First-principles data

B1 ZrN was studied in LDA, where its volume equals 12 Å³ per atom. Measurements on ZrN (Fm-3m) find a volume of 11.99 Å³/atom (diffraction).

Mo$_2$SSe$_2$Te (P3m1) (under 4 GPa) was studied in PET-OMAD-S+D3(BJ) (machine-learned potential), where its volume equals 18 Å³ per atom.

Within PET-OMat-S (machine-learned potential), MoW$_2$C$_3$ (P-6m2) is found to have a volume of 11 Å³ per atom.

Within PET-MAD-S 1.6 (machine-learned potential), Sn$_2$STe (Cm) (-1% strain applied along the [100] axis) is found to have a volume of 29 Å³ per atom.

Within MACE-MPA-0 (machine-learned potential), MnFeB2 (P21/m) is found to have a volume of 8 Å³ per atom.

CdCl$_2$ (R-3m) was studied in rev-vdW-DF2, where its volume equals 25 Å³ per atom. Experimentally, it has a volume of 24.94 Å³/atom (diffraction).

Fe3Co4PtPd4 (Pmm2) (-0.75% biaxial strain in the (010) plane) was studied in EAM (force field), where its volume equals 13 Å³ per atom.

InCuGaO$_4$ (R3m) (under 7.5 GPa) was studied in PBEsol, where its volume equals 11 Å³ per atom.

NdYO$_3$ (P3m1) was studied in MACE-MPA-0 (machine-learned potential), where its volume equals 15 Å³ per atom.

Ga$_2$O$_3$ (R-3) (-2.4% strain applied along the [0001] axis) was studied in SevenNet-0 (machine-learned potential), where its volume equals 10 Å³ per atom. In the lab, unstrained Ga2O3 (C2/m) shows a volume of 10.44 Å³/atom (273 K, diffraction).

Co$_{12}$Nb$_3$Ta (Pmm2) (-1.2% strain applied along the [010] axis) was studied in SevenNet-0 (machine-learned potential), where its volume equals 12 Å³ per atom.

Within PBEsol, ZnGaInO$_4$ (R3m) (-1.2% equibiaxial strain in (0001)) is found to have a volume of 12 Å³ per atom.

Within PBE, Ru$_2$WZr$_3$Si$_3$ (Amm2) (+1% equibiaxial strain in (100)) is found to have a volume of 16 Å³ per atom.

Cu$_2$YLaSb$_4$ (P4mm) (+2.4% strain applied along the [100] axis) was studied in MACE-MPA-0 (machine-learned potential), where its volume equals 24 Å³ per atom.

Within PBE+D3(BJ), AlB3N3As (Pmm2) is found to have a volume of 13 Å³ per atom.

cubic perovskite TiPbO$_3$ (relaxed from Pmmm) was studied in PBEsol, where its volume equals 12 Å³ per atom. As measured, TiPbO3 (P4mm) has a volume of 12.63 Å³/atom (diffraction).